cubic SrZrPt<sub>4</sub> in F-43m, no. 216, (110) biaxial strain, ε = +1.5%
functional: r2SCAN meta-GGA
average DOS within approximately ±0.2 eV of the Fermi level: 0.428 states/eV per atom

orthorhombic zinc silicon nitride in Pna2<sub>1</sub>, no. 33, -1% [010] uniaxial strain
functional: DFT (PBEsol)
atomic volume: 10 Å^3/atom

ZrO2 in P42/nmc, -3% biaxial strain in the (001) plane
functional: GW (G₀W₀@PBEsol)
calculated energy gap: 5.9 eV
experimental value: unstrained ZrO2 (tetragonal, P42/nmc): band gap = 5.8 eV

hexagonal MnAu<sub>3</sub>B<sub>2</sub>C<sub>2</sub> in P-6m2, no. 187, same cell size and shape as MnRh<sub>3</sub>B<sub>2</sub>C<sub>2</sub>
functional: DFT (PBEsol)
net spin moment: 0.2 Bohr magnetons per atom

orthorhombic SnSi<sub>2</sub> in Imma, no. 74
functional: PBE+SOC
calculated energy gap: 0.0 eV

rhombohedral ordered GeS<sub>0.75</sub>Se<sub>0.25</sub> in R-3m, no. 166
functional: PET-OMAD-S (machine-learned potential)
atomic volume: 20 Å^3/atom

wurtzite boron nitride
functional: RPBE
atomic volume: 6 Å^3/atom
experimental value: BN (F-43m): volume = 5.91 Å³/atom (diffraction)

antifluorite potassium hexachlororhenate
functional: WC
maximum local spin moment: 2.132 μ_B
experimental value: ordered moment = 2.6 μB (for Re, 4.2 K)

Cd2SSe in P3m1, +0.75% biaxial strain in the (0001) plane
functional: DFT (PBE)
calculated energy gap: 0.8 eV

cubic Cu<sub>2</sub>CdPb in Fm-3m, no. 225
functional: PET-OMat-S (machine-learned potential)
Hill shear modulus: 5.24 GPa
VRH Young's modulus: 15.33 GPa
C11: 73.14 GPa
C12: 66.06 GPa
C44: 6.81 GPa
VRH Poisson's ratio: 0.463

orthorhombic ordered Cd<sub>0.5</sub>Mg<sub>0.5</sub>BrI in Pmm2, no. 25, +1.2% shear, axes [010] and [001]
functional: PBE+D3(BJ)
average nearest-neighbour interatomic distance: 2.646 Å
minimum distance from Cd to its nearest neighbors: 2.638 Å
longest center-to-vertex distance in the Cd coordination polyhedron: 2.790 Å

rhombohedral KH<sub>3</sub>F<sub>4</sub> in R-3c, no. 167, +4.5% [1-100] uniaxial strain
functional: DFT-LDA
remark: doubtful: it relaxed to a cell whose proportions differ from the given one's by over 8%
energy relative to the unstrained structure: 3.246 meV per atom
longitudinal stress in uniaxial tension (+) or compression (−): 2.368 GPa

MoSTe, sheet, in-plane strain: -1%, biaxial
functional: DFT (PBE)
remark: doubtful
VBM depth below vacuum: 4.4 eV

Sn4S4SeTe3 in R3m
functional: PET-MAD-S 1.6 (machine-learned potential)
bulk modulus B: 38 GPa

hexagonal NbMn<sub>2</sub> in P6<sub>3</sub>/mmc, no. 194, -1.5% [11-20] uniaxial strain
functional: MACE-MPA-0 (machine-learned potential)
energy relative to the unstrained structure: 1.539 meV per atom
longitudinal stress in uniaxial tension (+) or compression (−): -2.519 GPa

CrMoB2 in I-4m2
functional: DFT (PBE)
calculated energy gap: 0.0 eV

hexagonal erbium disilicide (ErSi<sub>2</sub>) in P6/mmm, no. 191, (0001) biaxial strain, ε = -3%
functional: r2SCAN meta-GGA
remark: doubtful: the run may have ended in a false, metastable or unconverged electronic or spin state
average DOS within approximately ±0.2 eV of the Fermi level: 1.054 states/eV per atom
average Fermi velocity: 2.064 10⁵ m/s
spin polarisation near the Fermi level: -58.32 %
maximum local spin moment: 2.511 μ_B

orthorhombic TiNb<sub>2</sub>Si<sub>6</sub> in C222, no. 21
functional: PET-OMAD-S (machine-learned potential)
bulk modulus B: 153 GPa

tetragonal CdSiSb<sub>2</sub> in P4/mmm, no. 123, same cell size and shape as ZnSiSb<sub>2</sub>
functional: PBE+SOC
remark: doubtful
average Fermi velocity: 9.382 10⁵ m/s

trigonal ordered Sc<sub>0.5</sub>Ga<sub>0.25</sub>Al<sub>0.25</sub>N in P3m1, no. 156, (0001) biaxial strain, ε = -3%
functional: B3LYP
calculated energy gap: 4.5 eV

cubic PbGe in F-43m, no. 216
functional: MS2
remark: without LO-TO splitting
highest-frequency Γ mode without LO–TO splitting: 186 cm-1

hexagonal zirconium trichloride (ZrCl<sub>3</sub>) in P6<sub>3</sub>/mcm, no. 193, (10-10) biaxial strain, ε = -1.2%
functional: DFT-LDA
calculated energy gap: 0.0 eV

rhombohedral ordered GaP<sub>0.8</sub>As<sub>0.2</sub> in R3m, no. 160
functional: DFT (PBE)
remark: doubtful: it includes the strain energy of another functional's geometry
E<sub>f</sub>: -0.4 eV per atom

orthorhombic tantalum pentoxide (Ta<sub>2</sub>O<sub>5</sub>) in Pmmn, no. 59, (100) biaxial strain, ε = +0.75%
functional: DFT (PBE)
atomic volume: 14 Å^3/atom
experimental value: unstrained Ta2O5 (Pmmm): volume = 12.73 Å³/atom (diffraction)

orthorhombic ordered Sn<sub>0.125</sub>Si<sub>0.875</sub> in Pmm2, no. 25
functional: r2SCAN meta-GGA
transverse acoustic velocity v<sub>T</sub> in polycrystalline form: 4.468 km s⁻¹
θ<sub>D</sub> from elastic constants: 527.4 K

tetragonal LaBiRu<sub>2</sub>O<sub>6</sub> in P4/mmm, no. 123
functional: r2SCAN meta-GGA
net spin moment: 0.2 Bohr magnetons per atom

hexagonal Co<sub>2</sub>Cu<sub>2</sub>InTl in P-6m2, no. 187
functional: AM05
net spin moment: 0.4 Bohr magnetons per atom

2H-silicon carbide in P6<sub>3</sub>mc, no. 186, (0001) biaxial strain, ε = -2%
functional: DFT (PBE)
energy relative to the unstrained structure: 16.37 meV per atom
direction-averaged in-plane stress σ<sub>ip</sub> (positive for tension): -12.72 GPa

orthorhombic ordered Hf<sub>0.25</sub>Ti<sub>0.75</sub>O<sub>2</sub> in C222, no. 21, +1.2% [010] uniaxial strain
functional: DFT (PBE)
calculated direct band gap: 2.376 eV

trigonal Au<sub>7</sub>Ag<sub>3</sub>Sn<sub>2</sub>Bi<sub>3</sub> in P3m1, no. 156, external pressure of 6 GPa
functional: optB88-vdW
calculated energy gap: 0.0 eV

marcasite-type RuAs2 in Pnnm, +2.4% biaxial strain in the (001) plane
functional: DFT (PBEsol)
remark: without LO-TO splitting
highest-frequency Γ mode without LO–TO splitting: 283 cm-1

rhombohedral Ba<sub>2</sub>LaTaO<sub>6</sub> in R-3, no. 148, -0.75% [0001] uniaxial strain
functional: PET-OMAD-S (machine-learned potential)
atomic volume: 16 Å^3/atom